Simulation summary

formula; space group; method; ΔHf [eV per atom]; expt.
C18H17FN2O; P-1, #2; r2SCAN+rVV10; -0.1; -
RuAu5Zn6; Cmmm, #65; r2SCAN; -0.2; -
U2In3Sn3; Pmmm; r2SCAN; -0.3; -
Sn5TeSe4; I4, #79; r2SCAN+rVV10; -0.4; -
Y6Si2TeSe3; C2/m; r2SCAN+rVV10; -1.7; -
Ag2CdSnSe4; Pm, #6; r2SCAN+rVV10; -0.3; Ag2CdSnSe4 (orthorhombic, Cmc21): formation enthalpy = -300.8 kJ/mol (298 K, EMF)
C4H4N4Cl2; P2_1/c, #14; r2SCAN+rVV10; -0.2; -
CmNiPb; Pnma, #62; r2SCAN; -0.4; -
Ca3Rh2As2; Pbcm, #57; r2SCAN; -1.0; -
Cs8Ni3O8; C2/m, #12; r2SCAN+U+rVV10; -1.3; -
Ni12Zn3Al; P4/mmm, #123; r2SCAN; -0.2; -
Ca4GaBi; C2/c, #15; r2SCAN; -0.6; -
Au3In2Ga; Cmcm, #63; r2SCAN; -0.3; -
YPd4CuSn2; R-3m, #166; r2SCAN; -0.6; -
Sc4Rh2Cu3; C2/m, #12; r2SCAN; -0.5; -
LiHgGaF6; P-31c, #163; r2SCAN; -2.6; -
Sr4AuZn3; Pmm2, #25; r2SCAN; -0.4; -
InGe2TaO8; I-4m2, #119; r2SCAN; -2.1; -
Ni3Sn; Pmmn, #59; r2SCAN; -0.1; Ni3Sn (P63/mmc): formation enthalpy = -93.8 kJ/mol
MgH2P2O7; C2/c, #15; r2SCAN; -2.2; -
SrAgSn3; I4mm, #107; r2SCAN; -0.3; -
CaPb2P2; P6_3/mmc, #194; r2SCAN+rVV10; -0.6; -
vacancy-ordered layered perovskite cesium bismuth bromide; -; r2SCAN+rVV10; -1.4; -
Na3Sc2(PO4)3; Cc; r2SCAN; -2.9; -